Calculated properties

crystal	symmetry	case	functional	remark	result	experiment
La₃LuO₆ (11-20) surface	P3m1, #156	5.8 Å film	DFT-PBE	-	ionization energy 3.83 eV	-
Fe (001) surface	Fd-3m, #227	7.7 Å film	DFT-PBE	-	work function 4.06 eV	Fe (Im-3m): work function = 4.67 eV ((001) face)
Zn₃STe₂	P3m1, #156	-	hybrid DFT (HSE06)	-	calculated widest gap near the Fermi level 1.412 eV; calculated gap between filled and empty levels 1.412 eV	-
PdSi (001) surface	P4/nmm, #129	5.0 Å film	PW91	doubtful	density of states within about 0.2 eV of the Fermi level 0.281 states/eV per atom	-